First-principles data

| Crystal | Symmetry | Case | Functional | Remark | Result | experimental value |
|---|---|---|---|---|---|---|
| NbS2 | P6_3mc | - | GFN1-xTB (tight binding) | - | volume 15.6 Å³/atom | - |
| KNbO3 | Pm-3m | - | DFT-HSE06 | - | volume 12.6 Å³/atom | KNbO3 (P4mm): volume = 12.98 Å³/atom (diffraction) |
| ZrTiGe2O8 | P2/c | (2+2) SL | DFT-HSE06 | - | density 5.165 g/cm³; mean distance to the nearest neighbour 1.782 Å; lattice constant a 5.519 Å; lattice constant b 9.212 Å; lattice constant c 5.600 Å; β of the conventional cell 111.3 ° | - |
| Na2GeO3 | Cmc2_1 | - | G0W0+BSE | - | binding energy of the lowest direct exciton 1.131 eV; energy of the lowest bright exciton 5.564 eV; refractive index at 589 nm with excitons 1.629 | refractive index = 1.59 (orthorhombic, at 589 nm) |
| Sn2MoWO8 | Imm2 | (1+1) SL | DFT (LDA) | doubtful: it includes the strain energy of another functional's geometry | formation energy -2.02 eV/atom | - |
| Zr4In2AlGa | Cmmm | (1+1) SL | MACE-MPA-0 (machine-learned potential) | - | bulk modulus 98 GPa | - |
| NbSeS | P3m1 | (4+4) SL | r2SCAN+D3(BJ) | - | density of states within about 0.4 eV of the Fermi level 0.525 states/eV per atom | - |
| PbAt2 | - | 2D slab, double layer, interlayer rotation 180°, At–At eclipsed across the interface | HSE12 | - | calculated band gap 2.70 eV | - |
| HfZrTiN | Cm | (2+2) SL | BEEF-vdW | - | density of states within about 0.4 eV of the Fermi level 0.754 states/eV per atom | - |
| Hf4Zr3Ti3Rh2 | R-3m | (2+2) SL | DFT-PBEsol | - | formation energy -0.25 eV/atom | - |
| Re2AlGaSi2 | P2_1/m | (2+2) SL | revPBE0 | - | calculated band gap 1.63 eV | - |
| Ta4FeCo | I422 | - | EAM (force field) | - | shear modulus (Hill average) 49.62 GPa; Young's modulus (Hill average) 134.6 GPa; elastic constant C11 223.5 GPa; elastic constant C12 169.8 GPa; elastic constant C13 114.2 GPa; elastic constant C33 188.8 GPa | - |
| MgPd3Cu2 | P-3m1 | - | DFT-r2SCAN | - | lattice constant a 4.279 Å; lattice constant c 5.248 Å; density 9.393 g/cm³; mean distance to the nearest neighbour 2.594 Å; mean distance from Mg to its 8 nearest neighbours 2.631 Å | - |
| Ga3AsSb2 | F222 | - | DFT-r2SCAN | - | volume 21.9 Å³/atom | - |
| Hf2Fe3As2 | R3m | - | DFT-HSE06 | - | density 11.45 g/cm³; mean distance to the nearest neighbour 2.486 Å; lattice constant a 4.106 Å; lattice constant c 20.10 Å; mean distance from Hf to its 11 nearest neighbours 2.692 Å | - |
| wolframite-type MnWO4 | - | - | optB88-vdW | not the ground state | net magnetic moment 0.83 μB/atom | - |
| RhAuCd2In2 | P4mm | 1 + 1 superlattice | DFT-PBEsol | - | transverse speed of sound in a polycrystal 1.303 km/s; elastic Debye temperature 157.7 K | - |
| LiPdAu | Imma | (1+1) SL | DFT (LDA) | - | calculated band gap 0.00 eV | - |
| TaMoMnGe | F-43m | - | PET-OMat-S (machine-learned potential) | - | volume 15.0 Å³/atom | - |
| Mg2Ga2S5 | - | 2D slab, bilayer, 0° twist, S atop S | r2SCAN+D3(BJ) | - | electron affinity 3.83 eV | - |
| K2ZrTiO6 | Cm | (1+1) SL | DFT-PBEsol | - | mean electronic relative permittivity 4.468; long-wavelength refractive index (mean over directions) 2.114 | - |
| CsRbAgCuTe2 | P-6m2 | 2 + 2 superlattice | DFT-PBEsol | - | formation energy -0.55 eV/atom | - |
| SnAt2 | - | 2D slab, bilayer, 0° twist, At atop At | r2SCAN+rVV10 | - | calculated band gap 1.60 eV | - |
| MgPt2In | P4/mmm | - | MACE-MPA-0 (machine-learned potential) | - | formation energy -0.68 eV/atom | - |